Calculations on TiTaV2Ge2 (space group P4mm) with PET-OMAD-S (machine-learned potential) yield a mean atomic volume of 15 Å^3/atom. With r2SCAN meta-GGA, we obtain for Zn2YGe (space group No. 123) ((001)-plane biaxial strain: +1.6%) a mean atomic volume of 19 Å^3/atom. Calculations on Ga2In (space group No. 12) with r2SCAN meta-GGA yield a mean atomic volume of 21 Å^3/atom. Calculations on NiMoTi2 (space group No. 123) with DFT (PBEsol) yield a mean atomic volume of 14 Å^3/atom. Calculations on titanium disulphide (space group No. 136) (under 6 GPa) with PET-MAD-S 1.6 (machine-learned potential) yield a mean atomic volume of 18 Å^3/atom. Experiment gives TiS2 (C2/m) at ambient pressure a volume of 39.12 Å³/atom (diffraction). With r²SCAN+D3(BJ), we obtain for ScBi3S3Te3 (space group No. 6) a mean atomic volume of 29 Å^3/atom. Calculations on Ga5N3P2 (space group R3m) with HISS yield a mean atomic volume of 14 Å^3/atom. With SG4, we obtain for TaHfGe4 (space group No. 12) a mean atomic volume of 17 Å^3/atom. With Tersoff (force field), we obtain for Ge2Si (space group No. 164) ((0001)-plane biaxial strain: +0.75%) a mean atomic volume of 22 Å^3/atom. Calculations on Ga3PAsSb (space group Cm) with HSE06 hybrid DFT yield a mean atomic volume of 24 Å^3/atom. Calculations on discandium carbide (space group No. 164) with HSE06+D3(BJ) yield a mean atomic volume of 17 Å^3/atom. With PET-OMAD-S (machine-learned potential), we obtain for ordered ZnSe0.125Te0.875 (space group No. 156) a mean atomic volume of 27 Å^3/atom. Calculations on V2MnS4 (space group No. 2) with DFT (PBEsol) (remark: not the ground state; doubtful) yield a mean atomic volume of 14 Å^3/atom. With SevenNet-0 (machine-learned potential), we obtain for bismuth oxyselenide (space group No. 139) a mean atomic volume of 19 Å^3/atom. When Bi2O2Se (I4/mmm) is measured, the volume is 18.49 Å³/atom (diffraction). Calculations on B1 magnesium telluride ((111)-plane biaxial strain: +4.5%) with PET-OMat-S+D3(BJ) (machine-learned potential) yield a mean atomic volume of 27 Å^3/atom. Measurements on unstrained MgTe (P63mc) find a volume of 33.00 Å³/atom (diffraction). With HSE06 hybrid DFT, we obtain for GeSi4 (space group I-4m2) a mean atomic volume of 21 Å^3/atom. Calculations on Pd2AgGa (space group I4/mmm) with HSE03+SOC yield a mean atomic volume of 15 Å^3/atom. With r²SCANh+SOC, we obtain for Ag2CaSiSTe3 (space group No. 8) a mean atomic volume of 29 Å^3/atom. Calculations on Sn2Ir2Zn (space group No. 164) with MS0 yield a mean atomic volume of 18 Å^3/atom. Calculations on Al2InP3 (space group No. 156) ((0001)-plane biaxial strain: +1%) with DFT (PBEsol) yield a mean atomic volume of 22 Å^3/atom. Calculations on Mo2CaSrO8 (space group No. 82) with DFT-LDA yield a mean atomic volume of 13 Å^3/atom. With MACE-MPA-0 (machine-learned potential), we obtain for L12 Fe3Pt (space group Pm-3m) a mean atomic volume of 13 Å^3/atom. Experimentally, it has a volume of 12.97 Å³/atom (diffraction). With BEEF-vdW, we obtain for Cu5Au3 (space group No. 65) a mean atomic volume of 15 Å^3/atom. With MS0, we obtain for CrNb2Ti (space group No. 123) a mean atomic volume of 16 Å^3/atom. With r2SCAN meta-GGA, we obtain for NaInSiF6 (space group P312) a mean atomic volume of 16 Å^3/atom. Calculations on L10 IrV with AM05 yield a mean atomic volume of 13 Å^3/atom. Experiment gives IrV (P4/mmm) a volume of 14.00 Å³/atom (diffraction). With rSCAN, we obtain for PbPdBaSi2 (space group No. 107) a mean atomic volume of 23 Å^3/atom. With DFT-LDA, we obtain for YBa2SbO6 (space group No. 148) a mean atomic volume of 14 Å^3/atom. Calculations on AgCd5Pd2 (space group No. 65) with r2SCAN meta-GGA yield a mean atomic volume of 18 Å^3/atom. With r2SCAN meta-GGA, we obtain for ordered Ga0.6In0.4Bi (space group No. 119) ((100)-plane biaxial strain: +2.4%) a mean atomic volume of 36 Å^3/atom. With r2SCAN meta-GGA, we obtain for ZnK2GeCl6 (space group No. 146) (remark: doubtful: two programs disagree under PBEsol) a mean atomic volume of 32 Å^3/atom. Calculations on Zn2HgS3 (space group No. 8) with r²SCAN+D4 yield a mean atomic volume of 21 Å^3/atom.